Computed values

r²SCAN+D3(BJ) gives In2GaSe2S2 in P3m1 an a of 3.983 Å, a c-axis lattice parameter of 13.00 Å, a mass density of 4.845 g cm⁻³, an average nearest-neighbor distance ⟨dNN⟩ of 2.483 Å, a distance from indium to the closest atom in its first coordination shell of 2.523 Å and a largest In–ligand distance in the first coordination shell of 2.791 Å. PBEsol gives Mn6GaAl in Cmmm (ε_biax = +0.8% in the (001) plane) an a of 5.314 Å, a b-axis length of 6.930 Å, a c-axis lattice parameter of 5.248 Å, a mass density of 7.327 g cm⁻³, an average nearest-neighbor distance ⟨dNN⟩ of 2.547 Å and a distance from gallium to the closest atom in its first coordination shell of 2.546 Å. PBEsol gives YScIn2N4 in Pmmm (+1% uniaxial strain parallel to [001]) an a of 3.281 Å, a b-axis length of 4.691 Å, a c-axis lattice parameter of 6.650 Å, a mass density of 6.807 g cm⁻³, an average nearest-neighbor distance ⟨dNN⟩ of 2.305 Å and a distance from nitrogen to the closest atom in its first coordination shell of 2.271 Å. PBEsol gives FePtNi6 in P4/mmm (ε_biax = -4.5% in the (001) plane) an a of 3.391 Å, a c-axis lattice parameter of 7.427 Å, a mass density of 11.72 g cm⁻³, an average nearest-neighbor distance ⟨dNN⟩ of 2.398 Å, a distance from nickel to the closest atom in its first coordination shell of 2.398 Å and a largest Ni–ligand distance in the first coordination shell of 2.573 Å. In the lab, Au2S (Pn-3m) at ambient pressure shows a = 5.021 Å (diffraction). In the lab, Au2S (cubic, Pn-3m) at ambient pressure shows a density of 11 g/cm³ (298 K). PBEsol predicts that Au2S in Pn-3m (pressure: 6 GPa) has an a of 5.163 Å, a mass density of 10.28 g cm⁻³, an average nearest-neighbor distance ⟨dNN⟩ of 2.236 Å, a distance from gold to the closest atom in its first coordination shell of 2.236 Å, a largest Au–ligand distance in the first coordination shell of 2.236 Å and a relative volume change of -6.200 %. PBE+D3(BJ) gives GaBNP in P-6m2 (ε_biax = -0.5% in the (0001) plane) an a of 3.185 Å, a c-axis lattice parameter of 6.975 Å, a mass density of 3.402 g cm⁻³, an average nearest-neighbor distance ⟨dNN⟩ of 1.839 Å, a distance from boron to the closest atom in its first coordination shell of 1.839 Å and a largest B–ligand distance in the first coordination shell of 1.839 Å. r2SCAN gives BaCaMg4P4 in P2/m (ε_biax = +2% in the (100) plane) an a of 7.226 Å, a b-axis length of 4.381 Å, a c-axis lattice parameter of 7.604 Å, a mass density of 2.749 g cm⁻³, an average nearest-neighbor distance ⟨dNN⟩ of 2.703 Å and a distance from barium to the closest atom in its first coordination shell of 3.209 Å. When PtSi (Pnma) is measured, a = 5.595, b = 3.603, c = 5.932 Å (diffraction, on the paper's own axes) and the density is 12.4 g/cm³ (orthorhombic, 298 K). PBE gives orthorhombic PtSi an a of 5.656 Å, a b-axis length of 3.636 Å, a c-axis lattice parameter of 5.978 Å, a mass density of 12.06 g cm⁻³ and an average nearest-neighbor distance ⟨dNN⟩ of 2.437 Å. r2SCAN predicts that Sn2PbSi5 in Cmm2 has an a of 8.246 Å, a b-axis length of 8.364 Å, a c-axis lattice parameter of 5.933 Å, a mass density of 4.748 g cm⁻³, an average nearest-neighbor distance ⟨dNN⟩ of 2.490 Å and a distance from lead to the closest atom in its first coordination shell of 2.621 Å. PBEsol predicts that CoAgAl2 in P4/mmm (ε_biax = -3% in the (001) plane) has an a of 2.764 Å, a c-axis lattice parameter of 7.022 Å, a mass density of 6.832 g cm⁻³, an average nearest-neighbor distance ⟨dNN⟩ of 2.513 Å, a distance from cobalt to the closest atom in its first coordination shell of 2.430 Å and a largest Co–ligand distance in the first coordination shell of 2.430 Å. PBEsol predicts that Ag2CuSn in Pm (ε_biax = +1.2% in the (001) plane) has an a of 5.106 Å, a b-axis length of 4.637 Å, a c-axis lattice parameter of 5.722 Å, a mass density of 9.761 g cm⁻³, an average nearest-neighbor distance ⟨dNN⟩ of 2.762 Å and a distance from copper to the closest atom in its first coordination shell of 2.711 Å. PBEsol predicts that NiIn2SnO6 in P-6m2 has an a of 3.504 Å, a c-axis lattice parameter of 11.60 Å, a mass density of 6.769 g cm⁻³ and an average nearest-neighbor distance ⟨dNN⟩ of 2.001 Å. PBEsol gives Ta5TiC6 in C2/m an a of 13.62 Å, a b-axis length of 3.129 Å, a c-axis lattice parameter of 6.256 Å, a mass density of 13.11 g cm⁻³, an average nearest-neighbor distance ⟨dNN⟩ of 2.193 Å and a β angle of the conventional unit cell of 103.3 degrees. PBE gives Ru5Rh in Pmm2 (ε_biax = -1% in the (001) plane) an a of 2.695 Å, a b-axis length of 12.76 Å, a c-axis lattice parameter of 4.749 Å, a mass density of 12.37 g cm⁻³, an average nearest-neighbor distance ⟨dNN⟩ of 2.634 Å and a distance from ruthenium to the closest atom in its first coordination shell of 2.622 Å. rev-vdW-DF2 predicts that GeBiSbSe4 in R3m has an a of 4.061 Å, a c-axis lattice parameter of 39.24 Å, a mass density of 6.394 g cm⁻³ and an average nearest-neighbor distance ⟨dNN⟩ of 2.812 Å. PBE+U predicts that CaCoV3O10 in P-1 has an a of 6.165 Å, a b-axis length of 7.350 Å and a c-axis lattice parameter of 9.063 Å.